DFT results

formula	space group	system	experiment	theory	remark	result
4H-SiC	-	at p = 10 GPa	SiC (R3m) at ambient pressure: volume = 10.36 Å³/atom (diffraction)	PET-OMAD-S (machine-learned potential)	-	volume per atom 10 Å³/atom
Ir1 O2	#136	-	formation enthalpy = -57.4 kcal/mol, or -0.83 eV/atom (298 K)	DFT-r2SCAN	-	formation energy per atom -0.9 eV/atom
As1 Cd1 Ge1 P1	#24	-	-	DFT-HSE06	-	ΔE_mix vs. I-42d CdGeP2 and I-42d CdGeAs2 6.373 meV per atom
1T-TiSe2	-	[1-100]–[0001] shear strain: +1.5%	unstrained TiSe2 (1T, normal state (1x1x1), P-3m1): band gap = 0.08 eV (300 K, ARPES)	PBEsol+DMFT	-	calculated E_gap 0.0 eV
Au2Cu2SnIn	I4mm	-	-	PBEsol+D3(BJ)	doubtful: it includes the strain energy of another functional's geometry	formation energy per atom -0.1 eV/atom
I6 K2 La1 Rb1	#146	-	-	DFT-PBEsol	-	density ρ 3.567 g/cm³; mean nearest-neighbor separation 3.255 Å; lattice constant a 8.709 Å; lattice constant c 22.62 Å; average of the 6 shortest interatomic distances from the La site 3.149 Å
NaTlIn2Cl4	P2/m	-	-	DFT (LDA)	doubtful: it includes the strain energy of another functional's geometry	formation energy per atom -1.1 eV/atom
Ba1 Se3 Zr1	#65	-	-	DFT-HSE06	-	calculated direct gap E_g,dir 0.928 eV